Computed values

rigid-ion Morse (force field) gives MgAl2O4 spinel a volume per atom of 9.4 Å^3/atom. As measured, MgAl2O4 (Fd-3m) has a volume of 9.42 Å³/atom (diffraction).